Crystal; Symmetry; Functional; Remark; V/N [Å³/atom]; expt.
Ca2ZnCu11Ge4; I4/mmm; DFT (r2SCAN); -; 14.8; -
L12 Fe3Al; -; HSE03; -; 12.9; -
Cd3ZnS3Te; Pm; DFT (PBEsol); -; 25.3; -
Sc6SnGeN; F-43m; BEEF-vdW; -; 19.4; -
Tl2Cu2ZrS4; C2/m; hybrid DFT (HSE06); -; 21.5; -
ZrNb7Ni; Imm2; DFT (r2SCAN); -; 17.7; -
In4GaPAs4; Cm; DFT (r2SCAN); -; 26.7; -
Ta3V2S8; C2/m; DFT (r2SCAN); -; 18.4; -
BaSrCrNbO6; F-43m; DFT (r2SCAN); not the ground state; 12.7; -
ZnO; I4/m; DFT (r2SCAN); -; 14.1; ZnO (P63mc): volume = 11.80 Å³/atom (diffraction)
CaZnO2; P3121; DFT (PBEsol); -; 13.6; -
La3YCu4S4Te4; P1; DFT (r2SCAN); -; 23.3; -